DFT results

Calculations on K2CdF2Cl2 (space group P4/mmm) with HSE06@PBE yield a calculated band gap of 4.85 eV.
With DFT (LDA), we obtain for InS (space group P-6m2) a calculated band gap of 0.48 eV. In experiments on InS (orthorhombic, Pnnm), the band gap is 1.9 eV.
Calculations on ordered YSc2.5Ga0.5N4 (space group P4/mmm) (+2% biaxial strain parallel to (001), zero out-of-plane strain) with hybrid DFT (HSE06) yield a calculated band gap of 1.18 eV.
With HSE06@PBE, we obtain for GaInN2 (space group R-3m) (-2.4% biaxial strain in the (0001) plane) a calculated band gap of 1.81 eV. In the lab, In0.5Ga0.5N (alloy, wurtzite, P63mc) shows a band gap of 1.75 eV (film, 295 K, optical absorption).
With HSE06@PBE, we obtain for AuBiSSe (space group R3m) (at 3 GPa) a calculated band gap of 1.53 eV.
Calculations on rock-salt yttrium monoarsenide (space group Fm-3m) with optB86b-vdW yield a calculated band gap of 0.00 eV.
With vdW-DF-C09, we obtain for ordered Sn0.5Si0.5O2 (space group Pmn21) (-0.5% equibiaxial strain in (001)) a calculated band gap of 1.66 eV.
With DFT-PBE, we obtain for InGa2Bi3 (space group P3m1) (-1.6% equibiaxial strain in (0001)) a calculated band gap of 0.00 eV.
With PW91, we obtain for TlBiS2 (space group R-3m) (-3.6% uniaxial strain along [11-20]) (remark: doubtful: the gap is so narrow that the bands may be crossed or inverted) a calculated band gap of 0.14 eV. Measurements on unstrained TlBiS2 (R-3m) find a band gap of 0.4 eV.
With DFT (LDA), we obtain for Pb2TiSnO6 (space group Pmm2) a calculated band gap of 2.15 eV.
Calculations on Ru2NiAl3 (space group Cmmm) (+1.5% equibiaxial strain in (001)) with DFT-PBE yield a calculated band gap of 0.00 eV.
Calculations on SnSi2O6 (space group C2) (+1.5% uniaxial strain along [100]) with rSCAN yield a calculated band gap of 3.97 eV.
With mBJ, we obtain for strontium tin oxide (space group Cmcm) a calculated band gap of 3.93 eV. In experiments on SrSnO3 (Pnma), the band gap is 3.9 eV (powder, 295 K, UV-Vis-NIR reflectance).
Calculations on ordered Sn0.5Ge0.25Si0.25O2 (space group I-4) (+0.8% equibiaxial strain in (110)) with HSE06@PBE yield a calculated band gap of 3.30 eV.
With LAK, we obtain for ordered HgS0.5Se0.5 (space group P63mc) a calculated band gap of 0.00 eV.
Calculations on cubic perovskite barium zirconium oxide (-0.8% uniaxial strain parallel to [111]) with HSEsol yield a calculated band gap of 4.62 eV. Experiment gives unstrained BaZrO3 (cubic perovskite, Pm-3m) a band gap of 5.3 eV.
With r2SCAN+rVV10, we obtain for VMoI6 (space group P-31m) (remark: doubtful: so small a gap may close between the k-points) a calculated band gap of 0.04 eV.
Calculations on ZrWTe8 (space group P422) (on the lattice of TiWTe8) with hybrid DFT (HSE06) yield a calculated band gap of 0.00 eV.
Calculations on beta-lithium orthophosphate (+0.8% uniaxial strain parallel to [001]) with HSE06@PBE yield a calculated band gap of 7.67 eV. In experiments on unstrained Li3PO4 (Pnma), the optical gap is 8.16 eV (single crystal, 293 K, optical absorption edge at K = 100 cm-1).
With DFT (r2SCAN), we obtain for ordered SnS0.5Se0.5 (space group Amm2) (pressurized to 0.5 GPa) a calculated band gap of 0.61 eV.
With HSEsol, we obtain for LiTa2O5 (space group Pmmn) (using the LiV2O5 cell parameters) a calculated band gap of 0.00 eV.
With DFT-PBEsol, we obtain for CoPdSbAs (space group Pmm2) a calculated band gap of 0.00 eV.
Calculations on ScGa2AlO6 (space group R3) (+4.5% shear strain between [0001] and [11-20]) with DFT-PBE yield a calculated band gap of 3.40 eV.
Calculations on ordered Sr0.5Ba0.5HfO3 (space group P4/mmm) with LAK yield a calculated band gap of 4.48 eV.